Computed values

crystal; symmetry; case; method; remark; result; experiment
orthorhombic V2S5; Cmmm, No. 65; relaxed from Cmmm; PET-OMat-S (machine-learned potential); -; volume 22.0 Å³/atom; -
rhombohedral ReSSe; R3m, No. 160; -; PBE+D3(BJ); -; bulk modulus 57 GPa; -
Hf2ZrSnO8; P-42m; -; PBE; doubtful; hole mass (harmonic mean over directions) 2.507 m_e; -
orthorhombic FePI; Pmn21, No. 31; +1% strain applied along the [010] axis; revPBE; -; lowest optical phonon at the zone centre (negative if imaginary) 95.73 cm⁻¹; -
LiBi; P4/mmm; +2.4% uniaxial strain along [100], other dimensions held; LDA (VWN)+SOC; -; "density of states within about 0.2 eV of the Fermi level 0.344 states/eV per atom; mean Fermi velocity 11.00 10⁵ m/s"; -
hexagonal K3Li3Bi2; P-6m2, No. 187; -; PBEsol; doubtful: the gap is so narrow that the bands may be inverted; electron effective mass 0.05 m_e; -
monoclinic HfSn3O8; Pm, No. 6; -; PBE; -; "density 4.883 g/cm³; mean distance to the nearest neighbour 1.996 Å; lattice constant a 5.923 Å; lattice constant b 3.995 Å; lattice constant c 9.522 Å; β of the conventional cell 90.54 °"; -
Ni2In-type Mn2Sn; P63/mmc; -; RPBE; -; "spin polarisation near the Fermi level -2.67 %; largest spin moment on one atom 3.125 μB"; -
4H-Ge; -; (0001)-plane biaxial strain: +4.5%; HSE06; -; computed band gap 0.00 eV; -
CsCl-type SrCd; -; -; PBE; -; "density of states within about 0.2 eV of the Fermi level 0.730 states/eV per atom; mean Fermi velocity 5.653 10⁵ m/s; shear modulus (Hill average) 14.41 GPa; Young's modulus (Hill average) 36.09 GPa; elastic constant C11 36.43 GPa; elastic constant C12 18.19 GPa"; -
rhombohedral Ru4Ge3Si; R3, No. 146; (11-20)-plane biaxial strain: -2%; PBE; -; "energy relative to the unstrained cell 13.80 meV/atom; mean in-plane stress, positive in tension -7.618 GPa"; -
Hf3GeO8; Cmmm; at 3 GPa; HSE06@PBE; -; computed band gap 2.89 eV; -
rhombohedral CePbGa2O6; R32, No. 155; using the CePbAl2O6 cell parameters; PBE; -; "mean distance to the nearest neighbour 2.015 Å; mean distance from the Ga site to its 6 nearest neighbours 1.950 Å"; -
rhombohedral LaFeO3; -; FM state; PBE; -; volume 11.9 Å³/atom; LaFeO3 (Pnma): volume = 12.10 Å³/atom (50 K, diffraction)
rhombohedral Pb2STe; R-3m, No. 166; -; B3LYP; -; computed band gap 1.35 eV; -
cubic HfP; Fm-3m, No. 225; -; PET-OMAD-S (machine-learned potential); -; "longitudinal speed of sound in a polycrystal 4.908 km/s; transverse speed of sound in a polycrystal 2.552 km/s; elastic Debye temperature 328.1 K"; -
tetragonal W3MoO12; P4, No. 75; (001)-plane biaxial strain: -1.5%; PBE; -; lowest optical phonon at the zone centre (negative if imaginary) -179.8 cm⁻¹; -
Sb2STe2; -; free-standing 2D crystal; PBE; -; electron effective mass 0.12 m_e; -
trigonal MoO2; P-3m1, No. 164; -; r2SCAN+D3(BJ); -; volume 11.5 Å³/atom; MoO2 (P21/c): volume = 10.96 Å³/atom (diffraction)
Ag2SnWO6; R-3; -; HSE06@PBE; -; computed band gap 3.80 eV; -
perovskite KMgH3; -; (001)-plane biaxial strain: +0.75%; PBE+D3; -; "energy relative to the unstrained cell 0.339 meV/atom; mean in-plane stress, positive in tension 0.553 GPa"; -
monoclinic Fe2CoNi; P2/m, No. 10; -; PBEsol; -; "density of states within about 0.2 eV of the Fermi level 1.016 states/eV per atom; mean Fermi velocity 2.613 10⁵ m/s; spin polarisation near the Fermi level -36.24 %; largest spin moment on one atom 2.395 μB"; -
hexagonal NiBN2; P-6m2, No. 187; -; PBE; doubtful: it includes the strain energy of another functional's geometry; formation energy 0.34 eV/atom; -
tetragonal EuSrVO4; I4mm, No. 107; -1% strain applied along the [100] axis; PET-OMat-S (machine-learned potential); -; "energy relative to the unstrained cell 0.335 meV/atom; uniaxial stress, positive in tension -0.860 GPa"; -
hexagonal Ti4TeS3; P-6m2, No. 187; [1-100]–[11-20] shear strain: +4.5%; PW91; -; density of states within about 0.2 eV of the Fermi level 0.650 states/eV per atom; -
trigonal Zn5HgTe6; P3m1, No. 156; -; HSE06@PBE; -; computed band gap 1.52 eV; -
InAlO3; -; sheet, on the lattice of GaAlO3; LAK; doubtful; hole mass (harmonic mean over directions) 6.191 m_e; -
cubic W3Al; Pm-3n, No. 223; -; PBEsol; -; "lattice constant a 4.954 Å; density 15.80 g/cm³; mean distance to the nearest neighbour 2.550 Å"; -
W2S3Se; -; free-standing 2D crystal, +3% uniaxial strain along the shortest lattice vector, other dimensions fixed; HSE06@PBE; -; computed smallest direct gap 2.289 eV; -
trigonal SnZnO2; P3m1, No. 156; -; r2SCAN; -; formation energy -1.23 eV/atom; -
CdCl2-type NiCl2; -; (0001)-plane biaxial strain: +1%; r2SCAN; -; magnetic moment 0.67 μB/atom; -
orthorhombic Ca2HfSnO6; Amm2, No. 38; -; PBEsol; -; formation energy -2.82 eV/atom; -